First-principles data

[HSE06] silica, (110) film, approximately 12 Å thick: calculated band-gap energy = 5.82 eV
[HSE06@PBE] beta-GaAlO3, (100)-oriented surface, 11.7 Å thick film: calculated band-gap energy = 4.96 eV; vs measured: GaAlO3 (alloy, R-3c): band gap = 6.45 eV (film, XPS energy-loss onset)
[r2SCAN] trigonal Sc3Ga5BAl3N12 (P31m): calculated band-gap energy = 2.73 eV
[optB88-vdW] rhombohedral ordered ZnS0.8Se0.2 (R3m), (11-20)-oriented surface, 5.7 Å thick film: calculated band-gap energy = 2.45 eV
[LDA] orthorhombic tungsten chromium silicide (WCr2Si6) (C222), (001)-oriented surface, 6.4 Å thick film (remark: doubtful): calculated band-gap energy = 0.00 eV
[HSE06@PBE] trigonal Ga3P2As (P3m1), (11-20)-oriented surface, 5.8 Å thick film: calculated band-gap energy = 0.94 eV
[LDA] rhombohedral ordered InAl0.5Ga0.5O3 (R3): calculated band-gap energy = 1.77 eV
[r2SCAN] monoclinic niobium ditelluride, (010)-oriented surface, 7.3 Å thick film: calculated band-gap energy = 0.00 eV; vs measured: bulk NbTe2 (C2/m): band gap = 0 eV (a metal, no gap)
[r2SCAN] orthorhombic SnSSe (Imma), (110)-oriented surface, 10.6 Å thick film: calculated band-gap energy = 0.85 eV; vs measured: SnSSe (alloy, P-3m1): band gap = 1.59 eV (nanostructure, diffuse reflectance)
[PBE] rhombohedral sodium chromium selenide (NaCrSe2) (R-3m): calculated band-gap energy = 0.80 eV
[HSE06] YAl3P2N2 (Cm): calculated band-gap energy = 1.48 eV
[HSE06] rhombohedral ordered Mg0.2Zn0.8S0.2Se0.8 (R3m), (11-20)-oriented surface, 8.0 Å thick film: calculated band-gap energy = 3.22 eV
[PBE] monoclinic Au4Cu intermetallic (C2/m), (001)-oriented surface, 17.5 Å thick film: calculated band-gap energy = 0.00 eV
[PBE] trigonal NaCu4S3O (P3m1): calculated band-gap energy = 0.00 eV
[PBEsol] orthorhombic tantalum(V) nitride, (001)-oriented surface, 15.4 Å thick film: calculated band-gap energy = 1.18 eV
[PBEsol] tetragonal ZrGeSb (P4/nmm), (100)-oriented surface, 5.7 Å thick film: calculated band-gap energy = 0.00 eV
[r2SCAN+D3(BJ)] monoclinic ordered In0.5Ga0.5S0.25Se0.75 (Cm), sheet, 1 monolayer: calculated band-gap energy = 2.19 eV
[RPBE] orthorhombic ordered ZnSe0.75Te0.25 (Amm2): calculated band-gap energy = 0.97 eV
[LAK] Li (Cmcm): calculated band-gap energy = 0.00 eV; vs measured: Li (bcc, Im-3m): band gap = 0 eV (a metal, no gap)
[HSE06@PBE] rhombohedral tungsten dioxide (R3m), sheet, 4L (remark: doubtful: the step to a band edge, which was taken from another method's bands, may not hold here): calculated band-gap energy = 1.97 eV
[HSEsol] rhombohedral magnesium silicon nitride (R-3m): calculated band-gap energy = 5.69 eV; vs measured: MgSiN2 (wurtzite-type superstructure, orthorhombic, Pna21): band gap = 5.6 eV (powder, X-ray absorption and emission spectroscopy)
[WC] rhombohedral aluminum carbide, (11-20)-oriented surface, 5.0 Å thick film: calculated band-gap energy = 0.20 eV; vs measured: bulk Al4C3 (R-3m): band gap = 2.3 eV (single crystal, optical absorption)
[HSE06@PBE] aragonite-type lead carbonate, (001)-oriented surface, 12.8 Å thick film: calculated band-gap energy = 5.00 eV; vs measured: bulk PbCO3 (Pnma): band gap = 4.4 eV
[GLLB-SC] chalcopyrite copper aluminum diselenide (I-42d), (110)-oriented surface, 5.9 Å thick film: calculated band-gap energy = 1.69 eV; vs measured: bulk CuAlSe2 (I-42d): band gap = 2.6 eV